Simulation summary

[optB88-vdW] Hf2CN [No. 164]: electronic density of states near the Fermi level (within about 0.4 eV) = 0.296 states/eV per atom
[MACE-MPA-0 (machine-learned potential)] cubic spinel germanium nitride, point defect V(Ge)^0 (6-fold site), 28-atom host supercell, Ge-rich regime: ΔEf = 6.32 eV
[PBEsol] PtSn4-type IrSn4 (001), film 6.3 angstroms in thickness: surface formation energy = 1.05 J/m2
[r2SCAN] Li2HfF6 (lithium hexafluorohafnate) [No. 162]: calculated minimum direct energy gap = 8.500 eV
[PET-OMat-S (machine-learned potential)] Pb4SeS3 [No. 221]: volume = 27.9 A^3/atom
[r2SCAN] W2MoSi6 [No. 21], point defect Mn(Mo), 1 in every 4 substituted: substitution energy = 1.27 eV
[LDA] monoclinic InGaO3 (100) [No. 12], film 19.1 angstroms in thickness: IP = 7.02 eV
[PBEsol] CoNiAl2 (110) [No. 123], film 8.0 angstroms in thickness: average distance from each atom to its closest neighbor = 2.423 Å, distance between the top and bottom atomic planes of the slab = 6.220 Å, closest atom–atom distance = 2.379 Å
[r2SCAN] Pb2SnSe3 [No. 164]: calculated widest band gap in the vicinity of the Fermi level = 0.276 eV, calculated energy gap between occupied and unoccupied states = 0.276 eV; vs experimental value: Pb2SnSe3 (alloy, Fm-3m): band gap = 0.1 eV (film, doped, 2 K, infrared Landau-level magneto-spectroscopy)
[PBEsol] Li4MgHg2Ge (11-20) [No. 160], film 11.4 angstroms in thickness: electronic density of states near the Fermi level (within about 0.2 eV) = 0.282 states/eV per atom
[LDA] double perovskite MgLa2TiO6 (010), film 11.3 angstroms in thickness: electron affinity (EA) = 3.14 eV
[LDA] Nb2VB3 [I4/mmm]: electronic density of states near the Fermi level (within about 0.4 eV) = 0.246 states/eV per atom, arithmetic mean of the Voigt and Reuss shear moduli = 158.4 GPa, Young's modulus E in the Hill approximation = 393.5 GPa, largest normal-mode wavenumber at the simulation cell's Brillouin-zone center = 706.4 cm-1